First-principles data

Task: estimate the r2SCAN meta-GGA result for IrGe (space group Pnma) (P = 9 GPa).
Answer: reflectivity R(λ = 589 nm) 39.27 %, refractive index at 589 nm 3.584, optical constant k at λ = 589 nm 1.610, refractive index at 193 nm 2.637 and optical constant k at λ = 193 nm 2.329

Task: estimate the DFT (PBEsol) result for Cu3Mo (space group Pmmn).
Answer: reflectivity R(λ = 589 nm) 56.82 %, refractive index at 589 nm 3.203, optical constant k at λ = 589 nm 3.465, refractive index at 193 nm 1.530 and optical constant k at λ = 193 nm 1.847

Task: estimate the r2SCAN meta-GGA result for Al3Fe5 (space group Cmmm) (uniaxial strain ε = -1.5% along [001]) (remark: doubtful: it relaxed to a cell whose proportions differ from the given one's by over 8%).
Answer: reflectivity R(λ = 589 nm) 50.99 %, refractive index at 589 nm 3.129, optical constant k at λ = 589 nm 2.914, refractive index at 193 nm 1.935 and optical constant k at λ = 193 nm 1.945

Task: estimate the r2SCAN meta-GGA result for Cu4Al3Sn3 (space group P3m1).
Answer: reflectivity R(λ = 589 nm) 68.72 %, refractive index at 589 nm 3.068, optical constant k at λ = 589 nm 4.763, refractive index at 193 nm 0.690 and optical constant k at λ = 193 nm 2.079

Task: estimate the r2SCAN meta-GGA result for simple hexagonal Si (space group P6/mmm) (started as Cmcm) (remark: doubtful: differences from other cells or methods may come from unequal k-meshes, smearings or other settings).
Answer: reflectivity R(λ = 589 nm) 60.27 %, refractive index at 589 nm 3.143 and optical constant k at λ = 589 nm 3.805
Experiment gives Si (Fd-3m) a refractive index of 3.4178 (at 10500 nm, 299 K).

Q: What does TASK give for Al2Ru (space group I4/mmm) (uniaxial [110] strain of +2%, laterally clamped)?
A: The reflectivity R(λ = 589 nm) is 40.35 %, the refractive index at 589 nm is 4.361, the optical constant k at λ = 589 nm is 0.710, the refractive index at 193 nm is 2.193 and the optical constant k at λ = 193 nm is 2.464.

Q: What does r2SCAN+D3(BJ) give for WNbS4 (space group P2/m) (remark: doubtful: the result may have an error that comes from the set-up or the analysis)?
A: The reflectivity R(λ = 589 nm) is 27.05 %, the refractive index at 589 nm is 1.386 and the optical constant k at λ = 589 nm is 1.381.

Q: What does DFT (PBEsol) give for Hf3GeO (space group Cmcm) (uniaxial strain ε = +2.4% along [100])?
A: The reflectivity R(λ = 589 nm) is 49.31 %, the refractive index at 589 nm is 3.133, the refractive index at 193 nm is 1.787 and the optical constant k at λ = 193 nm is 1.938.

Task: estimate the r2SCAN meta-GGA result for Sn2Pb2STe3 (space group P4/mmm).
Answer: reflectivity R(λ = 589 nm) 64.33 %, refractive index at 589 nm 5.083, optical constant k at λ = 589 nm 4.472, refractive index at 193 nm 1.366 and optical constant k at λ = 193 nm 1.338

Task: estimate the rev-vdW-DF2 result for 2H-tungsten telluride (uniaxial strain ε = +1.5% along [11-20]).
Answer: reflectivity R(λ = 589 nm) 47.19 %, refractive index at 589 nm 4.711, optical constant k at λ = 589 nm 1.752, refractive index at 193 nm 1.638 and optical constant k at λ = 193 nm 2.068

Q: What does DFT-LDA give for tin(IV) sulfide (space group P63/mmc)?
A: The reflectivity R(λ = 589 nm) is 29.90 %, the refractive index at 589 nm is 3.059, the optical constant k at λ = 589 nm is 0.990, the refractive index at 193 nm is 1.536 and the optical constant k at λ = 193 nm is 2.815.
Measurements on SnS2 (P-3m1) find a refractive index of 2.16 (along c).

Q: What does DFT (PBEsol) give for WZr2Si2 (space group P4/mbm)?
A: The reflectivity R(λ = 589 nm) is 50.46 %, the refractive index at 589 nm is 3.538, the optical constant k at λ = 589 nm is 2.824, the refractive index at 193 nm is 2.402 and the optical constant k at λ = 193 nm is 2.327.